černýite (copper cadmium tin sulfide)
functional: r2SCAN meta-GGA
volume: 21.2 A^3/atom

Hf2SSe3 (P-1)
functional: rVV10
volume: 25.7 A^3/atom

Zn3YAs3 (P63/mmc, #194)
functional: SevenNet-0 (machine-learned potential)
volume: 22.0 A^3/atom

aluminum sulfide (C2/m, #12)
functional: DFT-LDA
volume: 17.2 A^3/atom

PdInSn (P63mc)
functional: r2SCAN+rVV10
volume: 22.0 A^3/atom

ZnHg2CdTe4 (I-4, #82)
functional: HSE06 hybrid DFT
volume: 33.6 A^3/atom

SnSi7 (Pmm2)
functional: DFT-LDA
volume: 21.3 A^3/atom

MoHfTiC3 (Imm2, #44)
functional: mBEEF
volume: 10.7 A^3/atom

CrInO2 (R-3m, #166)
functional: HSE06 hybrid DFT
volume: 12.6 A^3/atom

LuYO2H2 (P-4m2, #115)
functional: DFT-LDA
volume: 11.3 A^3/atom

AgCo2Ti2 (Immm, #71)
functional: r2SCAN meta-GGA
remark: doubtful
volume: 14.4 A^3/atom

Hf3S (R-3c, #167)
functional: r2SCAN meta-GGA
volume: 20.7 A^3/atom

AgLu4LaS8 (R3m, #160)
functional: r2SCAN meta-GGA
volume: 25.4 A^3/atom

magnesium oxide (P42/mnm, #136)
functional: DFT (PBEsol)
volume: 12.4 A^3/atom
experimental value: MgO (Fm-3m): volume = 9.35 Å³/atom (300 K, diffraction)

Sn4SiS4Se6 (P3m1, #156)
functional: r2SCAN+D3(BJ)
volume: 24.0 A^3/atom

Rb2TlI3 (Immm), +0.75% biaxial strain in the (001) plane
functional: DFT (PBEsol)
volume: 46.2 A^3/atom

Zn3Pd2Nb (P4mm, #99)
functional: DFT (PBEsol)
volume: 14.4 A^3/atom

GaAl2B2Sb5 (R3m), -0.5% uniaxial strain along [0001]
functional: AM05
volume: 24.4 A^3/atom

Al2CuCo (Fm-3m, #225)
functional: PET-OMat-S (machine-learned potential)
volume: 12.4 A^3/atom

Cd5STeSe3 (P1, #1)
functional: DFT (PBEsol)
volume: 28.5 A^3/atom

niobium disulfide (P42/mnm, #136), at 2.5 gigapascals
functional: SevenNet-0 (machine-learned potential)
volume: 20.3 A^3/atom

MoNiAl2 (Fm-3m), +2% biaxial strain in the (001) plane
functional: HSE06 hybrid DFT
volume: 13.7 A^3/atom

AlGa6AsSb6 (Imm2, #44)
functional: PET-OMAD-S (machine-learned potential)
volume: 27.7 A^3/atom

SnLi2GeS4 (Cm, #8)
functional: SevenNet-l3i5 (machine-learned potential)
volume: 22.4 A^3/atom

ordered Ga0.4Al0.6As (Cm, #8), uniaxial [100] strain of -0.8%
functional: r2SCAN meta-GGA
volume: 22.7 A^3/atom

ZnNiCoZr (F-43m, #216)
functional: DFT-LDA
volume: 13.0 A^3/atom

ZrHfN (P3m1, #156)
functional: DFT (PBEsol)
volume: 15.6 A^3/atom

CsLi2As (Pmmn)
functional: DFT-LDA
volume: 24.9 A^3/atom

2H-ScCuO2 (P63/mmc), +1% uniaxial strain along [0001]
functional: r2SCAN meta-GGA
volume: 12.7 A^3/atom
experimental value: unstrained ScCuO2 (P63/mmc): volume = 12.77 Å³/atom (100 K, diffraction)

ordered Ge0.75Sn0.25O2 (Pmmm, #47)
functional: DFT (PBEsol)
volume: 10.2 A^3/atom

InCdIr4Sr4Si2 (I4mm, #107)
functional: r2SCAN meta-GGA
volume: 24.4 A^3/atom

Mn4MgSe2Te3 (I-4m2, #119)
functional: r2SCAN meta-GGA
volume: 29.7 A^3/atom